First-principles data

| Formula | Space group | System | Functional | Remark | V/N [Å3/atom] | measured |
|---|---|---|---|---|---|---|
| SnGe₃O₈ | #12 | +1% (001) biaxial strain | GGA-PBE | - | 10.5 | - |
| ZrNbSiGe | Pmm2 | at 12 GPa | MACE-MPA-0 (machine-learned potential) | - | 16.3 | - |
| TiSn2S5Se | P3m1 | - | MACE-MPA-0+D3(BJ) (machine-learned potential) | - | 21.7 | - |
| Al₃PAs₂ | #119 | - | GFN1-xTB (tight binding) | - | 21.5 | - |
| SrAl2SnO6 | P4/mmm | - | SevenNet-l3i5 (machine-learned potential) | - | 10.7 | - |
| lautite (CuAsS) | - | - | GGA-PBE | - | 20.0 | volume = 19.35 Å³/atom (298 K, diffraction) |
| WTiSi₂ | #6 | +1.6% strain applied along the [100] axis | PET-MAD-S 1.6 (machine-learned potential) | doubtful: it relaxed to a cell whose proportions differ from the given one's by over 8% | 14.4 | - |
| EuGeN₂ | #156 | +2.4% strain applied along the [11̄00] axis | MACE-MPA-0 (machine-learned potential) | doubtful: it relaxed to a cell whose proportions differ from the given one's by over 8% | 16.1 | - |
| Ti₃Pd₃Ga₂B | #38 | - | GGA-PBEsol | - | 14.0 | - |
| NbAl₅ | #182 | - | r²SCAN | - | 16.0 | - |
| α-quartz SiO₂ | - | - | PBE+D3 | - | 12.6 | volume = 13.03 Å³/atom (diffraction) |
| TiSi2O6 | C2 | -1.6% biaxial strain in the (001) plane | GGA-PBEsol | - | 14.2 | - |
| WZrSe3Te | P3m1 | - | rev-vdW-DF2 | - | 23.9 | - |
| CaCu5-type GdCo₅ | - | - | GGA-PBEsol | not the ground state | 13.2 | volume = 14.12 Å³/atom (diffraction) |
| GeSiN₂O | #8 | +3% (001) biaxial strain | PET-OMat-S (machine-learned potential) | - | 13.7 | - |
| Cr₃Nb₅VO₂₁ | #8 | - | PBE+U | - | 13.6 | - |
| BiSbSe2Te | C2/m | -2% uniaxial strain along [001] | PET-OMAD-S+D3(BJ) (machine-learned potential) | - | 27.1 | - |
| costibite (CoSbS) | - | external pressure of 7.5 GPa | PET-OMat-S (machine-learned potential) | - | 16.3 | CoSbS (Pmn21) at ambient pressure: volume = 17.15 Å³/atom (diffraction) |
| Ge₄SeTe₃ | #12 | external pressure of 8 GPa | LDA | - | 21.9 | - |
| VNbO4 | Pmmm | spins ferromagnetic | GGA-PBE | - | 11.2 | - |
| BaTaO₃ | #221 | -2% (111) biaxial strain | LDA | - | 13.0 | - |
| Pt | #225 | - | WC | - | 15.1 | volume = 15.08 Å³/atom (diffraction) |
| Ba₃CaTa₂O₉ | #194 | - | GGA-PBEsol | - | 15.4 | - |
| ZnSiO₃ | #31 | - | GGA-PBE | - | 14.2 | ZnSiO3 (C2/c): volume = 11.05 Å³/atom (diffraction) |